DFT results

ScPdSn (No. 189) by PBEsol => cell volume per atom 18.9 Å³/atom
PdCu3Au (No. 8), at 12 GPa by r2SCAN-L => electronic density of states near the Fermi level (within about 0.2 eV) 0.305 states/eV per atom
TiPd3 (No. 59) by PBEsol (remark: doubtful: two programs disagree under PBEsol) => k (589 nm) 3.513
ordered Mg0.2Cd0.4Hg0.4S (No. 160), at 8 GPa by WC => calculated lowest direct band-gap energy E_dir 0.727 eV
Nb2O5 (No. 2) by M06 => calculated VBM–CBM gap 5.21 eV; vs experimental value: Nb2O5 (amorphous): band gap 3.4 eV
YZr2Rh4Zn (R-3m) by r2SCAN => cell volume per atom 17.1 Å³/atom
CoNi3 (No. 139) by r2SCAN => cell volume per atom 10.5 Å³/atom
CoIn2TiO6 (No. 146), +1.5% biaxial strain in the (0001) plane by PBEsol => ε⊥ (normal to the (0001) plane) -1.562 %
BaTiV2O8 (No. 164) by WC => cell volume per atom 15.3 Å³/atom
PdNb2S6, atomically thin sheet by r2SCAN => WF 5.74 eV
Ti8Co7Ir (I4/mmm), at 16 GPa by PBEsol => net spin moment 0.20 μB/atom
Pt2Al3 (No. 164), +2% uniaxial strain along [11-20] by LAK => electronic density of states near the Fermi level (within about 0.2 eV) 0.166 states/eV per atom
K2MnGeF6 (No. 148) by r2SCAN => net spin moment 0.50 μB/atom
PbP2O6F2 (No. 147) by SevenNet-0+D3(BJ) (machine-learned potential) (remark: doubtful: it relaxed to a cell whose proportions differ from the given one's by over 8%) => formation energy per atom -1.98 eV/atom
IrCoNi2Al4 (Cm) by PET-OMat-S (machine-learned potential) => B0 174 GPa
epsilon-Ag3Sn (No. 59), +2% biaxial strain in the (100) plane by PBEsol => cell volume per atom 18.5 Å³/atom; vs experimental value: unstrained Ag3Sn (Pmmn): volume 18.49 Å³/atom (diffraction)
ordered Ga2BiSe0.5S0.5 (No. 119) by r2SCAN => electronic density of states near the Fermi level (within about 0.2 eV) 0.291 states/eV per atom
Ni12AlSb3 (No. 123) by MS-PBEl (remark: doubtful: it includes the strain energy of another functional's geometry) => formation energy per atom -0.24 eV/atom
SnC (No. 186), +1.6% uniaxial strain along [11-20] by LDA => cell volume per atom 16.0 Å³/atom
Sc2S2Se (No. 166) by rev-vdW-DF2 => C13 12.78 GPa, C33 43.95 GPa, C44 10.07 GPa, VRH Poisson's ratio 0.257
PdNi (No. 63), no spin by PBEsol => electronic density of states near the Fermi level (within about 0.4 eV) 2.253 states/eV per atom, relative energy E_rel (FM-initialized state taken as zero) 82.14 meV per Ni atom
ordered CdSe0.625S0.125Te0.25 (No. 22) by r2SCAN => cell volume per atom 24.1 Å³/atom
RhCo7 (No. 187) by PET-OMat-S (machine-learned potential) => lowest Γ-point phonon frequency excluding acoustic modes (imaginary reported as negative) 119.9 1/cm
CsPbCO3H (No. 187), at 3 GPa by r2SCAN => cell length a 5.364 Å, unit-cell edge length c 4.742 Å, volumetric mass density 5.637 g/cm^3, mean NN distance 1.841 Å, d_min(C–first shell) 1.291 Å, d_max from C to its first coordination shell 1.291 Å